First-principles data

r²SCAN predicts that triclinic cupric tungstate has a net moment of 0.0 μB per atom.
r²SCAN predicts that the nickel niobium sulfide NiNb₃S₆ (#182) has a largest atomic moment of 1.22 μB, a magnetisation of 0.00 T, a size of the spin polarisation at Fermi level of 0.00 % and a lead of parallel spins over the best other order of -14 meV per magnetic atom.
r2SCAN (on a learned potential's structures, which DFT didn't relax again where its forces were small, with any size correction from that potential's own relaxations) gives zircon-type gadolinium orthovanadate a migration barrier for interstitial H in all three directions of 0.597 eV.
r²SCAN predicts that Ti₈BN₇ (#225) has a net moment of 0.0 μB per atom.
r2SCAN+rVV10 predicts that intermetallic CaMgPd(100) surface (#62) has a work function of 2.7 eV.
r²SCAN predicts that schafarzikite-type zinc antimonite(100) surface has a surface energy of 0.4 J/m².
r2SCAN+rVV10 predicts that InAsTe2 (R3m) has a shear modulus of 18 GPa and a Young's modulus of 44 GPa.
a Pourbaix diagram (r2SCAN+rVV10, with tabulated energies of ions and oxides) predicts that the zinc phosphide ZnP (#61) (pH: 7) has a driving force to decompose in water at pH 7 and 1.23 V of 5.95 eV per atom, a share of its atoms other than O and H that dissolve or leave as gas at pH 7 and 1.23 V of 17 % and a volume of the solids with oxygen that it turns into at pH 7 and 1.23 V, over its own of 2.8.
r²SCAN predicts that intermetallic Y₁₆Rh₁₅Sn(110) surface (#225) has a surface energy of 1.3 J/m².
r²SCAN predicts that a (100)-oriented surface of hafnium titanium nitride HfTiN (#65) has a work function of 3.6 eV.
r²SCAN gives the sodium scandium titanium oxide NaScTiO₄ (#26) a net moment of 0.0 μB per atom.
r²SCAN predicts that Bi15Sc16TcO48 (R3) has an energy of formation of -2.5 eV per atom.
G0W0 from r2SCAN gives CrVO4-type indium orthophosphate (#63) a computed band gap by G0W0 of 5.72 eV. As measured, it has a band gap of 4.5 eV (orthorhombic).
r2SCAN+rVV10 predicts that a (201)-oriented surface of scandium germanide Sc₂Ge (#62) (remark: perhaps lowered by a distortion) has a surface energy of 1.6 J/m².
r2SCANh predicts that the thallium copper indium sulfide TlCu₇In₈S₁₆ (#82) has a density of 4.86 g/cm³ and an energy above competing phases of 56 meV/atom.
r²SCAN predicts that CdIn₄Sb₄Se(112̄3) surface (#160) has a surface energy of 0.5 J/m².
HSE06 gives the lithium manganese iodide Li₂MnI₆ (#148) a computed band gap of 0.4 eV.
HSE06 predicts that Sr2CdSbP (Cmc21) has a computed least direct gap of 0.99 eV.
the study of doping limits (r2SCAN+rVV10, against HSE06's band edges) gives tetradymite-type Sb2Te2Se (R-3m) a p-type doping limit above the valence-band top of -0.20 eV and a n-type doping limit below the conduction-band bottom of 0.10 eV.
r²SCAN predicts that intermetallic Fe₃Co₄(107) surface (#139) has a surface energy of 2.7 J/m².
r²SCAN predicts that a V_O× center in cubic double perovskite barium magnesium tungstate (O-rich) has a defect formation energy of 6.6 eV.
r2SCAN+rVV10 predicts that the thallium silver titanium sulfide Tl₂Ag₂TiS₄ (#132) has a bulk modulus of 30 GPa.
r²SCAN gives the (11-20) surface of Fe3GaSi2 (P6/mmm) a surface energy of 2.1 J/m².
HSE06 gives the lanthanum yttrium scandium oxide LaY₃Sc₄O₁₂ (#6) a computed band gap of 6.2 eV.